Compound, Symmetry, Case, Theory, Remark, Result, lab value
monoclinic Cd2Mg6Hg2S8TeSe, No. 6, -, DFT-PBEsol, -, V/N 25 Å^3/atom, -
2H-lanthanum dibromide, -, -, r²SCAN+D3(BJ), doubtful: it includes the strain energy of another functional's geometry, formation energy from the elements -2.2 eV atom⁻¹, -
orthorhombic Sc3AlGaN5, No. 63, -, DFT-PBE, -, electron effective mass m* 0.25 m_0, -
r-boron nitride, -, "2D sheet, 1 layer thick", PBE0@PBE, -, calculated minimum vertical band gap 6.830 eV, "BN (hexagonal (h-BN), P63/mmc): smallest direct gap 6.4 eV (film, 300 K, photocurrent spectroscopy)"
cubic AlIn3N4, No. 215, -, DFT-PBEsol, -, Hill shear modulus 64.62 GPa; E_Hill 169.5 GPa; C11 198.4 GPa; C12 125.9 GPa; C44 95.12 GPa; Poisson's ratio (Hill) 0.312, -
wurtzite AlAs, P63mc, "(10-10) surface, 3.4 Å film", DFT (LDA), -, mean nearest-neighbour distance 2.381 Å; film thickness measured between the outermost atomic centers 1.720 Å; shortest nearest-neighbor distance 2.381 Å, -
cubic sodium iodide, No. 225, "Te_I, 25% Te substitution", DFT-HSE06, -, calculated maximum gap around the Fermi energy 3.599 eV; calculated occupied-unoccupied gap 0.000 eV; total spin moment per cell 1 Bohr magnetons; highest spin magnetic moment among all atomic sites 0.460 Bohr magnetons, undoped NaI (Fm-3m): band gap 5.8 eV
Ga2TeSe, -, sheet, DFT-PBEsol, doubtful, electron affinity 4.4 eV, -
LaCeNi5Cu5, Amm2, -, DFT-r2SCAN, doubtful: it includes the strain energy of another functional's geometry, formation energy from the elements -0.2 eV atom⁻¹, -
nickel dioxide, -, "Vac_Ni⁰ in a sheet, -1.5% in-plane biaxial strain, 36-atom supercell", PBEsol+U, -, ionization energy 8.1 eV, -
(110) zircon-type scandium arsenate surface, -, film 9.7 angstroms in thickness, DFT-PBE, -, ionization energy 7.9 eV, -
trigonal CdZn2O3, No. 156, "In_Zn (site 1 of 2), sublattice concentration 1/8", DFT-PBEsol, doubtful: it includes the strain energy of another functional's geometry, substitutional energy -0.1 eV, -
(11-20) rhombohedral Li2CuAlAs2 surface, No. 160, film 4.1 angstroms in thickness, DFT-PBEsol, -, calculated minimum vertical band gap 1.132 eV, -
tetragonal calcium selenate, No. 88, "F_O, sublattice concentration 1/16", HSE06@PBE, -, calculated maximum gap around the Fermi energy 3.053 eV; calculated occupied-unoccupied gap 1.818 eV; total spin moment per cell 1 Bohr magnetons; highest spin magnetic moment among all atomic sites 0.159 Bohr magnetons, -
ZnCo3Br8, -, sheet, DFT-PBEsol, -, formation energy from the elements -0.5 eV atom⁻¹, -
orthorhombic antimony selenide, No. 62, "2D sheet, 1 layer thick", PBE+D3(BJ), doubtful, electron effective mass m* 0.14 m_0, -